DFT results

Compound, Space group, Case, Functional, Remark, Result, measured
Y3PdNiCuSi3, No. 174, -, SevenNet-0 (machine-learned potential), -, formation energy -0.72 eV per atom, -
CsScS2, P63/mmc, at 1 GPa, vdW-DF3-opt2, -, computed band gap 1.55 eV, -
Tl2PdS2, No. 36, -, PET-OMat-S (machine-learned potential), -, volume 25.8 Å³ per atom, -
CH3N3O2Se, No. 2, pressure: 4 GPa, r2SCAN+D3(BJ), -, volume 10.0 Å³ per atom, -
CrWB8, No. 31, -, DFT-HSE06, -, computed band gap 0.00 eV, -
NiCrSb2, No. 194, -, DFT-PBEsol, not the ground state, lowest optical phonon at the zone centre (negative if imaginary) 69.26 cm⁻¹, -
Ti3AuIn2, P4/mmm, -1.5% biaxial strain in the (001) plane, DFT-PBEsol, -, "density of states within about 0.2 eV of the Fermi level 0.953 states/eV per atom; mean in-plane stress, positive in tension -2.352 GPa", -
Y4Au3Zn, No. 123, "biaxial ε∥ = -2%, (001) plane", DFT-PBEsol, -, "density of states within about 0.2 eV of the Fermi level 0.682 states/eV per atom; mean in-plane stress, positive in tension -2.310 GPa", -
RuInO4, No. 14, +3% biaxial (001) strain at constant perpendicular cell length, DFT-PBEsol, -, density of states within about 0.4 eV of the Fermi level 0.611 states/eV per atom; spin polarisation near the Fermi level -6.18 %; largest spin moment on one atom 0.710 μB, -
YSc2AlN4, No. 12, "biaxial ε∥ = +1%, (010) plane", MACE-MPA-0 (machine-learned potential), -, "energy relative to the unstrained cell 2.845 meV/atom; mean in-plane stress, positive in tension 3.840 GPa", -
La2GeBr2, No. 164, shear strain of +1.12% between the [1-100] and [11-20] directions, HSE06+D3, doubtful, electron effective mass 0.34 electron masses, -
SnPt2S2Se4, No. 156, "ε_[1-100] = +2.4%, uniaxial", DFT-r2SCAN, "doubtful: the average over energy may be far from the value at the Fermi level itself, and can even change the other way", density of states within about 0.2 eV of the Fermi level 0.101 states/eV per atom, -
hafnium germanate, No. 7, -, SevenNet-0 (machine-learned potential), -, formation energy -2.59 eV per atom, -
Ti2Si2MoC5, P3m1, -, WC, -, computed band gap 0.00 eV, -
CaSbAsO6, No. 149, -, MACE-MPA-0 (machine-learned potential), -, elastic constant C44 42.86 GPa; Poisson's ratio (Hill average) 0.278; longitudinal speed of sound in a polycrystal 6.230 km/s; transverse speed of sound in a polycrystal 3.455 km/s; elastic Debye temperature 488.5 K, -
ordered In0.4Ga0.6As0.4Sb0.6, No. 44, -, DFT-HSE06, -, computed smallest direct gap 0.304 eV, -
Tl2YBiS4, P-1, -, PET-OMAD-S (machine-learned potential), -, formation energy -0.83 eV per atom, -
Cu2NiSnO4, No. 10, ↑↑↓↓, DFT-PBEsol, -, magnetic moment 0.00 μB per atom, -
Ti4RuAu, No. 123, -, DFT-r2SCAN, -, volume 16.1 Å³ per atom, -
Mg6SnSSe6, No. 160, -, SevenNet-0 (machine-learned potential), -, volume 21.5 Å³ per atom, -
SrIn2CdCl6, R3, -, HLE16, -, electron effective mass 1.25 electron masses, -
AgAlZrTe4, No. 82, -, BEEF-vdW, -, computed band gap 0.94 eV, -
Re3Pt12Cu, No. 123, -, r2SCAN-L, -, density of states within about 0.4 eV of the Fermi level 1.160 states/eV per atom, -
Cd5BeSSe5, P3m1, -, DFT-r2SCAN, -, density 5.211 g/cm³; mean distance to the nearest neighbour 2.535 Å; lattice constant a 4.189 Å; lattice constant c 20.93 Å; mean distance from the Be site to its 4 nearest neighbours 2.408 Å, -
MnPt2Sb, No. 225, -, DFT-PBEsol, -, density of states within about 0.2 eV of the Fermi level 0.582 states/eV per atom; mean Fermi velocity 5.596 10⁵ m/s; spin polarisation near the Fermi level -14.75 %; largest spin moment on one atom 3.833 μB, -
ordered Ag2Si0.5Ge0.5S3, No. 8, pressure: 4 GPa, DFT-HSE06, -, computed band gap 2.00 eV, -
orthorhombic KCNS, -, "ε_[100] = +3%, uniaxial", SCAN, doubtful, hole mass (harmonic mean over directions) 1.563 m_e, -
Ti3Ir, No. 123, -, DFT (LDA), -, lowest optical phonon at the zone centre (negative if imaginary) 158.3 cm⁻¹, -
2H-tantalum diselenide, No. 194, "ε_[11-20] = -1%, uniaxial", rVV10, -, volume 22.9 Å³ per atom, unstrained TaSe2 (P63/mmc): volume = 21.58 Å³/atom (diffraction)
Ba3Pd2Ag2, Immm, -, DFT-PBEsol, -, density of states within about 0.2 eV of the Fermi level 0.486 states/eV per atom, -
FeNi5As, No. 123, pressure: 7.5 GPa, DFT (LDA), -, computed band gap 0.00 eV, -
GeSi5C6, No. 115, constrained to the SnSi5C6 lattice, PET-MAD-S 1.6 (machine-learned potential), -, elastic constant C44 204.3 GPa; Poisson's ratio (Hill average) 0.131; longitudinal speed of sound in a polycrystal 10.41 km/s; transverse speed of sound in a polycrystal 6.786 km/s; elastic Debye temperature 989.5 K, -